Simulation summary

With DFT-PBEsol, we obtain for Ba1 Bi1 K1 O6 W1 (F-43m) a lowest optical phonon frequency at Γ (imaginary shown as negative) of -109.5 cm^-1.
Calculations on S1 Se2 Te1 Zn4 (R3m) with HISS+SOC yield a calculated band gap Eg of 0.00 eV.
With SevenNet-l3i5 (machine-learned potential), we obtain for In1 Lu1 Rb2 S4 (P2/m) an enthalpy of formation of -1.35 eV atom⁻¹.
With HSE03, we obtain for MgRhCuSn (F-43m) a bulk elastic modulus of 123 GPa.
Experimentally, Rh (Fm-3m) at ambient pressure has a volume of 13.75 Å³/atom (diffraction). With r²SCAN+rVV10, we obtain for hcp Rh (P63/mmc) (at 8 GPa) a mean atomic volume of 13.3 Å^3/atom.
With DFT-r2SCAN, we obtain for Bi2 Cs1 Rb1 S4 (C2) (+2.4% shear strain between [100] and [010]) a strain energy per atom of 0.453 meV/atom and a shearing stress of 0.167 GPa.
With DFT-HSE06, we obtain for C1 N4 Si2 (Aea2) (+2.4% uniaxial strain along [100], other dimensions held) a lowest optical phonon frequency at Γ (imaginary shown as negative) of 120.1 cm^-1.
Calculations on fluorite-type NiSi2 (+1.5% biaxial strain in the (110) plane) with optPBE-vdW yield an average DOS within approximately ±0.2 eV of the Fermi level of 0.315 states/eV per atom, a mean magnitude of the group velocity on the Fermi surface of 6.869 10⁵ m/s, a strain energy per atom of 3.331 meV/atom and an average in-plane stress (tensile positive) of 2.822 GPa.
With DFT-r2SCAN, we obtain for Ag2 Ni1 Pd5 (P2/m) an average Ni-site bond length (12 nearest neighbors) of 2.723 Å.
With BEEF-vdW, we obtain for K1 Na1 S2 Zn1 (P3m1) a me* of 0.14 m₀.
Calculations on Mg2 S3 Sr1 (P-3m1) with PET-OMAD-S (machine-learned potential) yield a mean atomic volume of 20.2 Å^3/atom.
Calculations on In2 Ir1 Li1 (Fm-3m) with LDA (VWN) yield an average DOS within approximately ±0.2 eV of the Fermi level of 0.365 states/eV per atom and a mean magnitude of the group velocity on the Fermi surface of 8.917 10⁵ m/s.
Calculations on In3AlN3As (P3m1) with rMS-RPBEl yield a mean atomic volume of 17.6 Å^3/atom.
With GFN1-xTB (tight binding), we obtain for Al2 As2 In3 P3 (Imm2) a mean atomic volume of 24.6 Å^3/atom.
Calculations on Al1 Cs1 S2 (Ama2) with r²SCAN+D4 (remark: doubtful: it includes the strain energy of another functional's geometry) yield an enthalpy of formation of -1.56 eV atom⁻¹.
Experimentally, BaO2 (I4/mmm) has a static permittivity of 10.7 (C11, at 2 MHz). Calculations on tetragonal BaO2 (I4/mmm) with DFT-PBEsol yield a static dielectric constant κ of 16.1.
Calculations on Bi1 F6 Ni1 Rb1 (P3) with DFT-HSE06 yield a net magnetic moment μ of 0.22 μ_B/atom.
Calculations on Cu5 Ir1 Ti2 (C222) with rev-vdW-DF2 yield an average DOS within approximately ±0.2 eV of the Fermi level of 0.569 states/eV per atom.
Calculations on Ru1 Ti3 (Immm) (+2% biaxial strain in the (001) plane, other dimensions held) with DFT (LDA) yield a calculated band gap Eg of 0.00 eV.
Calculations on Ni1 Ru2 (C2/c) with DFT-PBEsol (remark: doubtful) yield an orientationally averaged unscreened plasma frequency of 3.897 eV.
Calculations on Ag2 Au2 O4 Pb1 Sn1 (C2) with DFT-r2SCAN yield an average distance between Pb and its 4 nearest neighbours of 2.375 Å and an average distance between Sn and its 4 nearest neighbours of 2.215 Å.
Calculations on Mg1 Na2 Se4 Sn1 (I-4) (at 1.5 GPa) with DFT-PBEsol yield a mean atomic volume of 26.3 Å^3/atom.
With CHGNet 0.3.0 (machine-learned potential), we obtain for Br2 Co1 F2 K2 (C2/m) a mean atomic volume of 23.5 Å^3/atom.
With DFT-HSE06, we obtain for Pb3 S4 Sr1 (R-3m) (-0.5% uniaxial strain along [1-100]) a calculated band gap Eg of 1.46 eV.